* Li2ClI (space group I-42d), +1.5% biaxial strain in the (001) plane: DFT-r2SCAN cell parameter a 6.030 Å, lattice parameter c 11.62 Å, density 2.770 g/cm³, ⟨dNN⟩ 2.499 Å, minimum distance from Li to its nearest neighbors 2.406 Å, maximum distance from Li to its first-shell neighbors 2.406 Å
* In1 Ru1 Sc2 (space group P4/mmm), pressurized to 6 GPa: DFT-r2SCAN cell parameter a 3.260 Å, lattice parameter c 6.901 Å, density 6.925 g/cm³, ⟨dNN⟩ 2.813 Å, minimum distance from Ru to its nearest neighbors 2.741 Å, maximum distance from Ru to its first-shell neighbors 2.741 Å; vs observed: In1 Ru1 Sc2 (P4/mmm) at ambient pressure: a = 3.303, c = 7.052 Å (293 K, diffraction)
* Cu3 Pt1 Rh2 (space group Pm): DFT-r2SCAN cell parameter a 3.755 Å, lattice constant b 3.814 Å, lattice parameter c 5.760 Å, density 12.59 g/cm³, ⟨dNN⟩ 2.575 Å, mean separation ⟨d⟩ between platinum and its 12 closest neighbors 2.660 Å
* α-Bi₂SeO₅: r2SCAN+D3(BJ) cell parameter a 11.36 Å, lattice constant b 16.27 Å, lattice parameter c 5.480 Å, density 7.567 g/cm³, ⟨dNN⟩ 1.928 Å, minimum distance from O to its nearest neighbors 1.696 Å; vs observed: a = 11.425, b = 16.244, c = 5.487 Å (293 K, diffraction, on the paper's own axes)
* C2 Cr2 Nb1 (space group R3̄m), +0.75% [11̄00] uniaxial strain: DFT-r2SCAN cell parameter a 2.987 Å, lattice parameter c 20.53 Å, density 6.966 g/cm³, ⟨dNN⟩ 2.009 Å, minimum distance from Cr to its nearest neighbors 1.953 Å, maximum distance from Cr to its first-shell neighbors 1.955 Å
* Al5 In1 P3 Sb3 (space group P3m1): DFT-r2SCAN cell parameter a 4.150 Å, lattice parameter c 20.58 Å, density 3.831 g/cm³, ⟨dNN⟩ 2.488 Å
* As1 In4 P2 Sb1 (space group P3m1), (0001)-plane biaxial strain: -2%: DFT-r2SCAN cell parameter a 4.228 Å, lattice parameter c 14.39 Å, density 5.350 g/cm³, ⟨dNN⟩ 2.602 Å, minimum distance from Sb to its nearest neighbors 2.724 Å, maximum distance from Sb to its first-shell neighbors 2.824 Å
* Ir3 La1 Ni2 (space group P6/mmm): DFT-r2SCAN cell parameter a 5.275 Å, lattice parameter c 4.035 Å, density 14.23 g/cm³, ⟨dNN⟩ 2.614 Å
* Ag1 I6 Li1 Pb2 (space group R3), pressurized to 6 GPa: DFT-r2SCAN cell parameter a 7.481 Å, lattice parameter c 19.66 Å, density 6.746 g/cm³, ⟨dNN⟩ 2.867 Å, minimum distance from I to its nearest neighbors 2.781 Å, maximum distance from I to its first-shell neighbors 3.174 Å
* HfTaGe (space group I4/mmm): DFT-r2SCAN cell parameter a 3.853 Å, lattice parameter c 14.73 Å, density 13.12 g/cm³, ⟨dNN⟩ 2.753 Å, mean separation ⟨d⟩ between hafnium and its 5 closest neighbors 2.786 Å
* W3VSe4Te4 (space group Pmm2): r2SCAN+rVV10 cell parameter a 3.429 Å, lattice constant b 13.64 Å, lattice parameter c 5.948 Å, density 8.525 g/cm³, ⟨dNN⟩ 2.582 Å
* Mo1 P2 (space group Cmc2₁), -0.5% [100] uniaxial strain: DFT-r2SCAN cell parameter a 3.147 Å, lattice constant b 11.21 Å, lattice parameter c 5.007 Å, density 5.940 g/cm³, ⟨dNN⟩ 2.267 Å, minimum distance from Mo to its nearest neighbors 2.479 Å; vs observed: Mo1 P2 (Cmc21): a = 3.13, b = 11.12 Å (single crystal, single-crystal X-ray diffraction, on the paper's own axes)
* CoNi2Ga (space group P4/mmm): DFT-r2SCAN cell parameter a 3.609 Å, lattice parameter c 3.478 Å, density 9.017 g/cm³, ⟨dNN⟩ 2.506 Å, minimum distance from Ni to its nearest neighbors 2.506 Å, maximum distance from Ni to its first-shell neighbors 2.552 Å
* Sr2Ag3In (space group Cm): DFT-r2SCAN cell parameter a 11.14 Å, lattice constant b 4.921 Å, lattice parameter c 7.868 Å, density 6.385 g/cm³, ⟨dNN⟩ 3.001 Å, conventional-cell β 132.3 °
* ordered Sr₀.₂Ca₀.₈O (space group C2/m), (001)-plane biaxial strain: +0.8%: DFT-r2SCAN cell parameter a 11.52 Å, lattice constant b 3.468 Å, lattice parameter c 8.437 Å, density 3.723 g/cm³, ⟨dNN⟩ 2.381 Å, minimum distance from Ca to its nearest neighbors 2.345 Å
* YZnSn2 (space group P4/nmm), +1% biaxial strain in the (001) plane: DFT-r2SCAN cell parameter a 4.380 Å, lattice parameter c 9.803 Å, density 6.918 g/cm³, ⟨dNN⟩ 2.965 Å, minimum distance from Sn to its nearest neighbors 2.794 Å, maximum distance from Sn to its first-shell neighbors 3.303 Å
* Cu2 Ge1 Hg1 Se2 Te2 (space group Fmm2), (010)-plane biaxial strain: +1.6%: DFT-r2SCAN cell parameter a 8.614 Å, lattice constant b 8.417 Å, lattice parameter c 11.68 Å, density 6.383 g/cm³, ⟨dNN⟩ 2.521 Å, minimum distance from Te to its nearest neighbors 2.576 Å
* Ag2 Ca1 Ge1 S4 (space group I222), -0.75% [100] uniaxial strain: DFT-HSE06 cell parameter a 6.765 Å, lattice constant b 7.135 Å, lattice parameter c 7.432 Å, density 4.228 g/cm³, ⟨dNN⟩ 2.365 Å, minimum distance from Ca to its nearest neighbors 2.874 Å
* Mg1 Pb1 Sn2 Te4 (space group P2/m): DFT-r2SCAN cell parameter a 7.718 Å, lattice constant b 4.478 Å, lattice parameter c 7.771 Å, density 6.419 g/cm³, ⟨dNN⟩ 3.113 Å, conventional-cell β 109.4 °
* L12 AuNi₃: DFT-r2SCAN cell parameter a 3.663 Å, density 12.60 g/cm³, ⟨dNN⟩ 2.590 Å
* Ge1 O3 Sn1 (space group R3̄): rVV10 cell parameter a 5.051 Å, lattice parameter c 20.77 Å, density 5.196 g/cm³, ⟨dNN⟩ 1.978 Å
* In2CdF4 (space group I4/mmm): r2SCAN+rVV10 cell parameter a 3.839 Å, lattice parameter c 15.36 Å, density 6.134 g/cm³, ⟨dNN⟩ 2.356 Å, minimum distance from In to its nearest neighbors 2.388 Å, maximum distance from In to its first-shell neighbors 2.388 Å
* CoNi3Si8 (space group Cmmm): DFT-r2SCAN cell parameter a 7.572 Å, lattice constant b 10.67 Å, lattice parameter c 3.788 Å, density 4.988 g/cm³, ⟨dNN⟩ 2.299 Å
* Ba1 La1 Te2 (space group R3̄m): DFT-r2SCAN cell parameter a 4.728 Å, lattice parameter c 23.77 Å, density 5.753 g/cm³, ⟨dNN⟩ 3.329 Å, minimum distance from La to its nearest neighbors 3.282 Å, maximum distance from La to its first-shell neighbors 3.282 Å